1. InAl₇P₃As₅ (Cm, no. 8): AM05 calculated maximum gap around the Fermi energy 1.399 eV, calculated E_LUMO − E_HOMO 1.399 eV
2. SrRuAgP (P4/nmm, no. 129): OFR2 N(E) within ~0.2 eV of E_F 0.464 states/eV per atom
3. In₄GaAs₅ (R3m, no. 160): PET-OMAD-S (machine-learned potential) (remark: without LO-TO splitting) ω_max(Γ) 244 cm⁻¹ [measured: In0.8Ga0.2As (alloy, F-43m): highest zone-centre phonon = 250 cm⁻¹ (far-infrared reflectivity)]
4. Sc₃Pd₂In₃ (P6̄2m, no. 189), neutral In on the Sc site (InSc), 24-atom cell, μ_i = μ_i(pure element): OFR2 (remark: doubtful: it includes the strain energy of another functional's geometry) formation enthalpy 1.37 eV
5. NbWIr₃Co₃ (Amm2, no. 38), Ni-for-Co substitution (NiCo) (site 2 of 2), 1/12 substitution: r2SCAN+rVV10 N(E) within ~0.4 eV of E_F 0.505 states/eV per atom, spin polarization near the Fermi level -14.55 %, M_tot per cell 10.9 μB, largest local spin magnetic moment μ_spin 1.395 μB
6. Sr₃Pt₇Zn₂ (C2/m, no. 12), neutral interstitial Zn (Znᵢ), 48-atom cell, μ_i = μ_i(pure element): r2SCAN formation enthalpy 2.71 eV
7. BaZnP (C2/m, no. 12), (100) surface plane, 11.4 Å thick: HSE06 calculated bandgap energy 0.56 eV
8. Fe₅Ga (C2/m, no. 12), (100) surface plane, 3.4 Å thick: r2SCAN mean nearest-neighbour distance 2.334 angstrom, height difference between the highest and lowest nuclei in the film 2.725 angstrom, minimum nearest-neighbour distance 2.247 angstrom
9. ZrSn4S4Se6 (P3m1), neutral Zr-on-Sn antisite (site 3 of 4), 45-atom cell: rVV10 calculated maximum gap around the Fermi energy 0.268 eV, calculated E_LUMO − E_HOMO 0.268 eV
10. Ag2HgGeSe2Te2 (C2), Cu substituting for Hg, 1 in 4: r2SCAN lattice constant a 13.80 angstrom, b 6.041 angstrom, lattice constant c 6.034 angstrom, average distance from the dopant site to its 4 nearest neighbors 2.548 angstrom, relative change in mean atomic volume -2.192 %
11. Cs4Al4AsTe7 (P1), middle pair: PBEsol M_tot per cell 2 μB, largest local spin magnetic moment μ_spin 0.352 μB, pairwise interaction energy ΔE_int (positive = repulsive) 0.031 eV
12. Sr₄MgLa (Amm2, no. 38): PBEsol N(E) within ~0.4 eV of E_F 1.469 states/eV per atom
13. ScZn₄Ga₂ (P2/m, no. 10): HSE06 calculated bandgap energy 0.00 eV
14. SrRuPF (P4/nmm, no. 129): PET-MAD-S 1.6 (machine-learned potential) stiffness matrix element C44 38.60 GPa, Hill-averaged Poisson ratio 0.272, longitudinal wave velocity of the polycrystalline aggregate 5.037 km/s, polycrystalline shear wave velocity 2.821 km/s, θ_D from the mean sound velocity 360.5 K
15. RuS (P4/nmm, no. 129): r2SCAN+D3(BJ) lattice constant a 3.868 angstrom, lattice constant c 4.767 angstrom, theoretical density 6.201 g cm⁻³, mean nearest-neighbour distance 2.286 angstrom, average interlayer spacing 4.767 angstrom
16. Mg₂FeGa₃ (P6₃/mmc, no. 194), neutral H at an interstitial site (Hᵢ), 36-atom cell, μ_i = μ_i(pure element): r2SCAN+rVV10 (remark: doubtful: it includes the strain energy of another functional's geometry) formation enthalpy 0.25 eV
17. Ta2MnRu (P4/mmm): LDA (VWN) N(E) within ~0.2 eV of E_F 0.928 states/eV per atom, mean Fermi speed 2.946 10⁵ m/s, largest local spin magnetic moment μ_spin 0.000 μB
18. LuY₂FeCo₈ (R3m, no. 160): N12 magnetic moment 0.90 μ_B/atom
19. In₇AsSb₆ (R3m, no. 160), neutral Sb vacancy (VSb) (site 5 of 6), 42-atom host supercell: r2SCAN mean outward relaxation of the nearest neighbours around the defect -0.446 angstrom, largest atomic shift in the host crystal 0.598 angstrom
20. Co7Ge3Si (P3m1), Ni substituting for Co (next to 6 Co, 2 Ge and 3 Si), 1 in 21: MACE-MPA-0 (machine-learned potential) substitution energy -0.10 eV
21. Ti₆CrMn₂Ir₃ (Cmmm, no. 65): HSE06 calculated bandgap energy 0.00 eV
22. Ca2VIr3 (P63/mmc): vdW-DF-cx N(E) within ~0.4 eV of E_F 0.703 states/eV per atom
23. YSc5InN7 (R3m), neutral Y-on-Sc antisite (site 2 of 5), 42-atom cell: r2SCAN+rVV10 calculated maximum gap around the Fermi energy 0.668 eV, calculated E_LUMO − E_HOMO 0.668 eV
24. Mn₂CuAs₂O₈ (P1̄, no. 2): PET-OMat-S (machine-learned potential) cell volume per atom 13.5 A^3/atom
25. RuPdGa₂ (P4/mmm, no. 123), (110) surface plane, 10.8 Å thick: HSE06 calculated bandgap energy 0.00 eV
26. FeAl (Pm-3m), Pt substituting for Fe, 25% Pt: r2SCAN (remark: doubtful: the cells may be in different spin or electronic states, so their differences needn't come from the stated change) lattice constant a 2.967 angstrom, average distance from the dopant site to its 8 nearest neighbors 2.569 angstrom, relative change in mean atomic volume 12.81 %
27. scheelite ZrGeO₄, Zn-for-Ge substitution (ZnGe), 1/4 substitution: r2SCAN lattice constant a 4.931 angstrom, lattice constant c 10.53 angstrom, average distance from the dopant site to its 4 nearest neighbors 1.916 angstrom, relative change in mean atomic volume 1.752 %
28. YB (Cmcm, no. 63), neutral H at an interstitial site (Hᵢ), B-rich limit, 36-atom supercell: HSE06 (remark: doubtful: it includes the strain energy of another functional's geometry) formation enthalpy -0.80 eV
29. Nb₃Cr (Fm3̄m, no. 225), (110) surface plane, 9.0 Å thick: HISS N(E) within ~0.2 eV of E_F 0.910 states/eV per atom
30. TiRuRhAl (F-43m): PBEsol (remark: without LO-TO splitting) ω_max(Γ) 324 cm⁻¹
31. In₂HfSe₃ (P2₁/m, no. 11), atomically thin sheet, 2L: HISS+SOC calculated direct band gap 1.022 eV
32. InGa₂Al₄N₇ (R3m, no. 160), S-for-N substitution (SN) (site 5 of 7), 1/21 substitution: MACE-MPA-0 (machine-learned potential) substitution energy 1.84 eV